{"compound": "orthorhombic SrCuScTe₃", "space_group": "Cmcm, #63", "method": "r2SCAN+rVV10", "stiffness matrix element C44 [GPa]": 7.1, "stiffness matrix element C55 [GPa]": 27.4, "stiffness matrix element C66 [GPa]": 37.4}
{"compound": "monoclinic La₆SnSb₂Te₃", "space_group": "C2/m, #12", "method": "r2SCAN+rVV10", "number of electrons in occupied 5d states per La atom": 2.1, "number of electrons in occupied 4f states per La atom": 0.2, "centre of gravity of the occupied La 4f states with respect to the Fermi energy [eV]": -1.95, "number of electrons in occupied 5s states per Sn atom": 1.3, "centre of gravity of the occupied Sn 5s states with respect to the Fermi energy [eV]": -6.85, "number of electrons in occupied 5p states per Sn atom": 3.0}
{"compound": "ramsdellite titania", "space_group": "Pnma, #62", "method": "DFT-r2SCAN", "stiffness matrix element C11 [GPa]": 116, "stiffness matrix element C12 [GPa]": 31.3, "stiffness matrix element C13 [GPa]": 60.5, "stiffness matrix element C22 [GPa]": 375, "stiffness matrix element C23 [GPa]": 44.4, "stiffness matrix element C33 [GPa]": 113}
{"compound": "rhombohedral SrFeTi(PO₄)₃", "space_group": "R3c, #161", "method": "r2SCAN+U", "bulk-to-shear modulus ratio": 2.43, "longitudinal wave velocity [km/s]": 7.56, "shear sound velocity [km/s]": 3.89, "average sound velocity [km/s]": 4.36, "θ_D [K]": 550, "minimum lattice thermal conductivity [W/(m K)]": 1.5}
{"compound": "hexagonal LaZn₂", "space_group": "P6̄2m, #189", "method": "DFT-r2SCAN", "ρλ figure of merit along the worst transport axis [×10⁻¹⁶ Ω m²]": 28.0}
{"compound": "rhombohedral Ca₂Co₇", "space_group": "R3̄m, #166", "method": "DFT-r2SCAN", "ρλ figure of merit along the worst transport axis [×10⁻¹⁶ Ω m²]": 26.5, "spin polarization P of the electric current [%]": 71}
{"compound": "monoclinic RbFeRu₂O₈", "space_group": "C2/m, #12", "method": "r2SCAN+U", "separation of the two highest valence bands in the VBM spin channel [eV]": 0.38}
{"compound": "orthorhombic LiFeGeO₄", "space_group": "Imma, #74", "method": "r2SCAN+U", "B_0 [GPa]": 141}
{"compound": "Ti8C3O3N", "space_group": "R-3m", "method": "DFT-r2SCAN", "V_zz(N) [×10²¹ V/m²]": 0.27, "η of the EFG at N": 0.00, "N quadrupolar coupling constant C_Q (absolute value) [MHz]": 0.133, "highest nuclear quadrupole resonance frequency of nitrogen [MHz]": 0.100}
{"compound": "K2SrNpBr8", "space_group": "P2/m", "method": "r2SCAN+rVV10", "VB effective density of states at 300 K [per cm³]": 8.4e+20, "separation of the two highest valence bands in the VBM spin channel [eV]": 0.14, "absolute energy difference between the majority- and minority-spin VBMs [eV]": 0.01}
{"compound": "Rh3SBr7", "space_group": "P3m1", "method": "r2SCAN+rVV10", "hole effective mass in the ab plane [m₀]": 3.2, "hole effective mass along the c axis [m₀]": 5.7}
{"compound": "CeSiBO5", "space_group": "P31", "method": "r2SCAN+U", "V_zz(Si) [×10²¹ V/m²]": 4.02, "η of the EFG at Si": 0.96, "V_zz(B) [×10²¹ V/m²]": 0.56, "η of the EFG at B": 0.86, "B quadrupolar coupling constant C_Q (absolute value) [MHz]": 0.546, "highest nuclear quadrupole resonance frequency of boron [MHz]": 0.305}
{"compound": "hexagonal Y₁₀RuZn₃", "space_group": "P6₃/mmc, #194", "method": "DFT-r2SCAN", "formation energy [eV/atom]": -0.2}
{"compound": "monoclinic Tl₂PaBr₄Cl₂", "space_group": "C2/m, #12", "method": "r2SCAN+rVV10", "closest Pa–Cl contact distance [angstrom]": 2.61, "closest Pa–Br contact distance [angstrom]": 2.80, "closest Tl–Cl contact distance [angstrom]": 3.24}
{"compound": "monoclinic Zn₂FeTa₂O₈", "space_group": "C2/c, #15", "method": "r2SCAN+U", "Fe-site μ_spin magnitude (incl. SOC) [μ_B]": 3.44}
{"compound": "monoclinic CsYCrCl₆", "space_group": "C2, #5", "method": "DFT-HSE06", "computed band-gap energy [eV]": 3.4}
{"compound": "orthorhombic La₂NiN", "space_group": "Cmcm, #63", "method": "DFT-r2SCAN", "stiffness matrix element C44 [GPa]": 35.2, "stiffness matrix element C55 [GPa]": 37.9, "stiffness matrix element C66 [GPa]": 30.9}
{"compound": "rhombohedral BaAl₂O(BO₃)₂", "space_group": "R32, #155", "method": "GW (G0W0@r2SCAN)", "computed band-gap energy [eV]": 8.0, "observed": "optical gap = 6.19 eV"}
{"compound": "monoclinic chromium dibromide (CrBr₂)", "space_group": "C2/m, #12", "method": "r2SCAN+U+rVV10", "bulk-to-shear modulus ratio": 1.89, "longitudinal wave velocity [km/s]": 2.78, "shear sound velocity [km/s]": 1.55, "average sound velocity [km/s]": 1.73, "θ_D [K]": 172, "minimum lattice thermal conductivity [W/(m K)]": 0.37}
{"compound": "hexagonal LiPrGe", "space_group": "P6̄2m, #189", "method": "DFT-r2SCAN", "lightness in the CIE L*a*b* color space": 78, "redness (a*)": -2, "yellowness (b*)": 3, "C*": 4}
{"compound": "CaPdCuSi2", "space_group": "I-4m2", "method": "DFT-r2SCAN", "remark": "metallic, and in good metals electrons carry most of the heat", "bulk-to-shear modulus ratio": 2.11, "longitudinal wave velocity [km/s]": 5.81, "shear sound velocity [km/s]": 3.13, "average sound velocity [km/s]": 3.49, "θ_D [K]": 406, "minimum lattice thermal conductivity [W/(m K)]": 1.0}
{"compound": "VMnFe6", "space_group": "Pm-3", "method": "DFT-r2SCAN", "average partial charge on vanadium by Bader partitioning [e]": 0.77, "average partial charge on manganese by Bader partitioning [e]": 0.16, "average partial charge on iron by Bader partitioning [e]": -0.15}
{"compound": "Zr2Pd2Cu2InGa", "space_group": "P-4m2", "method": "DFT-r2SCAN", "absorptive part of the interband relative permittivity at 3 eV": 11, "absorptive part of the interband relative permittivity at 5 eV": 14}
{"compound": "monoclinic Ti₄Ni₂Al₅", "space_group": "P2/m, #10", "method": "DFT-r2SCAN", "V_zz(Ni) [×10²¹ V/m²]": 4.56, "η of the EFG at Ni": 0.71, "Ni quadrupolar coupling constant C_Q (absolute value) [MHz]": 17.9, "highest nuclear quadrupole resonance frequency of nickel [MHz]": 9.65}